First-principles data

1. cubic BaF2 (space group Fm-3m): DFT (PBEsol) atomic volume 19.5 Å³/atom [experimental value: volume 19.86 Å³/atom (diffraction)]
2. Hf4CuGaC2 (space group P-6m2): SevenNet-0 (machine-learned potential) C44 53.56 GPa, ν_H 0.314
3. RhAu3 (space group Pm-3m): DFT-LDA atomic volume 16.0 Å³/atom
4. C15 TaV2, biaxial ε_∥ = -0.8%, (111) plane: r2SCAN+D3(BJ)-ATM atomic volume 14.7 Å³/atom [experimental value: unstrained TaV2 (Fd-3m): volume 15.29 Å³/atom (diffraction)]
5. Y6BiO12 (space group R-3), -2.4% uniaxial strain along [0001], other dimensions held: r2SCAN meta-GGA DOS near E_F (about ±0.4 eV) 0.552 states/eV per atom, strain energy E_s 6.783 meV per atom, longitudinal stress in uniaxial tension (+) or compression (−) -6.668 GPa
6. Z phase (NbCrN), under +1.5% shear between [100] and [001]: DFT (PBEsol) DOS near E_F (about ±0.2 eV) 0.375 states/eV per atom, strain energy E_s 0.984 meV per atom, tangential stress 1.909 GPa
7. Au4Al3 (space group I4/mmm, No. 139): r2SCAN+SOC formation energy per atom -0.39 eV atom⁻¹
8. Hf2WPd (space group P4/mmm), +1.5% uniaxial strain along [110]: HSE06 hybrid DFT calculated E_g 0.00 eV
9. 3R-molybdenum(IV) selenide (space group R3m, No. 160): rVV10 (remark: without LO-TO splitting) maximum zone-center phonon frequency (no LO-TO splitting) 327 cm-1 [experimental value: MoSe2 (bilayer, P63/mmc): highest zone-centre phonon 354 cm⁻¹ (few layers, 2 layers, 4 K, near-resonant Raman)]
10. CdHg4STe4 (space group Imm2): PET-MAD-S 1.6 (machine-learned potential) lowest zone-centre optic mode frequency (negative when imaginary) 18.64 cm-1
11. Y2SnTe4 (space group C2/m): DFT (PBEsol) lowest zone-centre optic mode frequency (negative when imaginary) 54.65 cm-1
12. Be2Zn3Se4Te (space group R3m, No. 160), biaxial ε_∥ = -2%, (11-20) plane: DFT (PBEsol) lowest zone-centre optic mode frequency (negative when imaginary) 38.38 cm-1
13. Ta3TiC2 (space group Pm): r2SCAN meta-GGA DOS near E_F (about ±0.2 eV) 0.569 states/eV per atom, isotropically averaged Drude plasma energy 3.628 eV, product of resistivity and electron mean free path, averaged over directions 14.50 10⁻¹⁶ Ω m²
14. SrPtWO6 (space group P312): DFT-LDA incompressibility 110 GPa
15. InAl3AsSb3 (space group Cm), at 1 GPa: HSE06 hybrid DFT lattice parameter a 14.29 Å, lattice constant b 4.314 Å, unit cell dimension c 7.484 Å, ρ 4.650 g/cm3, average nearest-neighbour interatomic distance 2.584 Å, shortest As–neighbor distance in the first coordination shell 2.470 Å
16. B6Si (space group R-3m): DFT-LDA (remark: doubtful: it includes the strain energy of another functional's geometry) formation energy per atom 0.06 eV atom⁻¹ [experimental value: B6Si (phase not stated): formation enthalpy -117 kJ/mol]
17. ZrMoS4 (space group R3m): r2SCAN+D3(BJ) formation energy per atom -1.27 eV atom⁻¹
18. YScPdZn (space group Amm2, No. 38): PET-OMat-S (machine-learned potential) (remark: without LO-TO splitting) maximum zone-center phonon frequency (no LO-TO splitting) 199 cm-1
19. Ti6InSi (space group P-6m2, No. 187): r2SCAN meta-GGA DOS near E_F (about ±0.2 eV) 0.728 states/eV per atom
20. Hf2VNbN4 (space group P3m1), on the lattice of Hf2TaNbN4: DFT (PBEsol) bulk resistivity at room temperature 65.5 μΩ cm
21. Ga6PSb5 (space group Pmm2, No. 25): PET-OMat-S (machine-learned potential) formation energy per atom -0.16 eV atom⁻¹
22. Ta5W (space group P-3m1, No. 164), at p = 16 GPa: SevenNet-l3i5 (machine-learned potential) (remark: without LO-TO splitting) maximum zone-center phonon frequency (no LO-TO splitting) 196 cm-1
23. InGa4As2P3 (space group R3m, No. 160), constrained to the InAl4As2P3 lattice: r2SCAN meta-GGA (remark: without LO-TO splitting) maximum zone-center phonon frequency (no LO-TO splitting) 375 cm-1
24. elemental ruthenium (space group R-3m, No. 166): GFN1-xTB (tight binding) (remark: without LO-TO splitting) maximum zone-center phonon frequency (no LO-TO splitting) 206 cm-1